## WMo2S5Te (space group No. 156)
r²SCAN+D3(BJ) results
VRH shear modulus G: 40.32 GPa
VRH Young's modulus: 98.10 GPa
second-order elastic constant C13: 14.81 GPa
second-order elastic constant C33: 50.19 GPa
second-order elastic constant C44: 17.56 GPa
Poisson's ratio from the Hill-averaged bulk and shear moduli: 0.216

## Ag3SO4F (space group No. 215), ε_biax = -3.6% in the (001) plane
DFT-HSE06 results
computed Eg: 2.46 eV

## rock-salt RbF (space group Fm-3m), +2% uniaxial strain along [110], other dimensions held
DFT-PBEsol results
static dielectric constant κ: 7.5
measured: unstrained RbF (NaCl structure, Fm-3m): static permittivity = 6.5 (300 K)

## Zr2Pt3S5Se5 (space group P3m1)
r²SCAN+D3(BJ) results
mean atomic volume: 21.3 Å^3/atom

## RbKCsP (space group No. 186)
sX-LDA results
remark: doubtful: the gap is so narrow that the bands may be crossed or inverted
computed Eg^dir: 0.283 eV

## Sr3LaRuZnO8 (space group No. 38), ε_biax = +1.6% in the (100) plane
TM results
magnetic moment: 0.21 μ_B/atom

## Sn6SSeTe4 (space group No. 164)
DFT-PBEsol results
mean atomic volume: 28.9 Å^3/atom

## ZrNiGe4 (space group No. 123), ε_biax = -2% in the (001) plane
DFT-r2SCAN results
lattice parameter along the a axis: 3.740 angstrom
c lattice constant: 7.412 angstrom
theoretical density: 7.052 g cm⁻³
⟨dNN⟩: 2.510 angstrom
min. Ge–1NN distance: 2.445 angstrom
longest Ge–X distance (X = first-shell neighbor): 3.151 angstrom

## C8H6As2O2Te4 (space group P-1), at 1.5 GPa
r²SCAN+D3(BJ) results
mean atomic volume: 14.8 Å^3/atom

## Hf8NiGe3 (space group P422)
DFT-PBEsol results
computed Eg: 0.00 eV

## V3B4 (space group No. 71), +3% [001] uniaxial strain
DFT-HSE06 results
computed Eg: 0.00 eV

## RuCu (space group No. 221)
DFT-r2SCAN results
DOS within ~0.2 eV of EF: 1.277 states/eV per atom
Fermi-surface average of vF: 3.744 10⁵ m/s

## Cr3WTi2C6 (space group No. 12), -1.5% [010] uniaxial strain
PET-OMat-S (machine-learned potential) results
energy relative to the unstrained structure: 2.577 meV/atom
uniaxial stress σ (positive in tension): -5.898 GPa

## AgCd2InSe4 (space group No. 8)
DFT-HSE06 results
lattice parameter along the a axis: 15.88 angstrom
lattice parameter b: 4.317 angstrom
c lattice constant: 7.525 angstrom
theoretical density: 5.526 g cm⁻³
⟨dNN⟩: 2.606 angstrom
lattice parameter β (conventional cell): 117.2 degrees

## As (arsenic) (space group No. 221)
DFT-r2SCAN results
mean atomic volume: 19.8 Å^3/atom
measured: As (R-3m): volume = 21.33 Å³/atom (78 K, diffraction)

## FeCo2Sn (space group No. 123), ε_biax = +1.6% in the (001) plane
DFT-r2SCAN results
mean atomic volume: 13.6 Å^3/atom